First-principles data

| Crystal | Space group | Case | Functional | Remark | Result | expt. |
|---|---|---|---|---|---|---|
| Ti2In3 | P4/m | (100) surface, 10.1 Å film | HSEsol | - | work function 4.21 eV | - |
| ordered SrAg2Te0.5S1.5 | Amm2 | - | RPA@r2SCAN | - | energy of formation -0.92 eV per atom | - |
| Ba4SrSn3O12 | Im-3m | neutral Va_O defect (next to 2 Sn), 40-atom host supercell | DFT-PBEsol | - | mean outward shift of the defect site's first shell of neighbours 0.122 Å; largest shift of a host atom 0.541 Å | - |
| Cr2RhN | P-6m2 | neutral Cr-on-Rh antisite, 36-atom cell | DFT (r2SCAN) | - | mean outward shift of the defect site's first shell of neighbours -0.022 Å; largest shift of a host atom 0.033 Å | - |
| L21 ZrCo2Al(110) | - | film thickness 4.2 Å | DFT (LDA) | - | density of states within about 0.2 eV of the Fermi level 0.648 states/eV per atom; largest spin moment on one atom 0.000 μB | - |
| Ba2CaWO6(010) | C2/m | film thickness 5.9 Å | DFT-PBEsol | - | calculated band gap 2.84 eV | bulk Ba2CaWO6 (I4/m): optical gap 3.6 eV (at room temperature, from the onset of optical absorption) |
| Pb2FeNbO6 | Fm-3m | - | hybrid DFT (HSE06) | - | calculated band gap 2.49 eV | PbFe0.5Nb0.5O3 (perovskite, Cm): band gap 2.55 eV (powder, UV-Vis spectroscopy) |
| CoPdNi4 | C2/m | - | HSEsol | - | net moment 0.97 μB per atom | - |
| Ba3As2S8 | P-3m1 | - | SG4 | doubtful: it includes the strain energy of another functional's geometry | energy of formation -1.05 eV per atom | - |
| Ta3Cr | - | (110) film, ca. 9 Å thick, outermost chromium exchanged for tungsten | optPBE-vdW | - | density of states within about 0.2 eV of the Fermi level 0.962 states/eV per atom | - |
| ThSi2-type YSi2(110) | I41/amd | film thickness 8.3 Å | HISS | - | calculated band gap 0.00 eV | bulk YSi2 (phase not stated): band gap 0 eV (metallic, no gap) |
| Au3Sb2 | Ibam | - | DFT-PBEsol | - | lattice constant a 6.637 Å; lattice constant b 11.35 Å; lattice constant c 5.835 Å | - |
| AlSCl | - | neutral Cl_S defect in a sheet, 36-atom host supercell | HSEsol | doubtful | electron affinity 4.26 eV | - |
| Zn7Al | P-6m2 | Cd_Zn defect (site 3 of 3), 1 of 21 replaced | DFT (LDA) | doubtful: it includes the strain energy of another functional's geometry | substitution energy 0.77 eV | - |
| Ba8Ir4CuAu3 | R3m | - | optPBE-vdW | - | density of states within about 0.4 eV of the Fermi level 0.725 states/eV per atom | - |
| ordered MoSSe0.5Te0.5 | Pm | sheet, 4 layers thick | rVV10 | - | cleavage energy 0.52 J/m² | - |
| Y2IrIn | P4/mmm | neutral Va_Ir defect, 32 atoms per supercell, pure elements as reference | DFT-PBEsol | - | defect formation energy 1.16 eV | - |
| Cs2Bi2O5 | P1 | N_O defect (site 5 of 5), N doping level: 10% | hybrid DFT (HSE06) | doubtful: the run may have ended in a false, metastable or unconverged electronic or spin state | calculated gap between filled and empty levels 0.000 eV; net spin moment of the cell 0.000 μB; largest spin moment on one atom 0.000 μB | - |
| SrO2(100) | Immm | film thickness 18.9 Å | optB88-vdW | - | calculated smallest direct gap 2.076 eV | - |
| Pd8Al(001) | I4/mmm | film thickness 3.9 Å | vdW-DF | - | density of states within about 0.2 eV of the Fermi level 1.332 states/eV per atom | - |
| Ga4Al2NP5 | P3m1 | neutral Ga vacancy (site 1 of 4), 36-atom cell | DFT-PBEsol | - | mean outward shift of the defect site's first shell of neighbours -0.311 Å; largest shift of a host atom 0.313 Å | - |
| Ba3Ru2BiO9 | P-3m1 | - | DFT (r2SCAN) | - | lattice constant a 5.850 Å; lattice constant c 7.190 Å | - |
| Pd6ZnBi | P4/mmm | Sb substituting for Bi, 1 in 4 | DFT-PBEsol | - | substitution energy -0.60 eV | - |
| Rb2NaMnO4 | P21/m | N_O defect (site 1 of 3), 1 of 16 replaced | DFT-PBEsol | - | net spin moment of the cell 7 μB; largest spin moment on one atom 1.441 μB | - |
| Ag2Ga3Sn3 | C222 | - | AM05 | - | density of states within about 0.4 eV of the Fermi level 0.390 states/eV per atom | - |
| Fe5Sb4 | I4/m | neutral Sb vacancy, 27-atom cell, Fe-rich | DFT-PBEsol | - | defect formation energy 2.44 eV | - |
| Ta2Mn3Si(10-10) | P63/mmc | film thickness 8.3 Å | hybrid DFT (HSE06) | doubtful: the cells may be in different spin or electronic states, so their differences needn't come from the stated change | net moment 1.08 μB per atom | - |
| La2Zn4Ga3Sn | P-4m2 | neutral Zn_i defect, 30-atom host supercell | DFT (r2SCAN) | - | largest shift of a host atom 0.956 Å | - |
| La2PtPd | R-3m | (11-20) surface, 6.3 Å film | rMS-RPBEl | - | density of states within about 0.2 eV of the Fermi level 0.627 states/eV per atom | - |
| Cd2GePbAs4 | Fmm2 | - | DFT (r2SCAN) | - | density of states within about 0.4 eV of the Fermi level 0.209 states/eV per atom | - |
| TaCuZn2(110) | P4mm | film thickness 5.9 Å | hybrid DFT (HSE06) | doubtful: it includes the strain energy of another functional's geometry | surface energy 1.83 J/m² | - |
| Co2AsTe2 | P63/mmc | sheet, 1 layer thick | vdW-DF3-opt2 | - | density of states within about 0.2 eV of the Fermi level 0.588 states/eV per atom | - |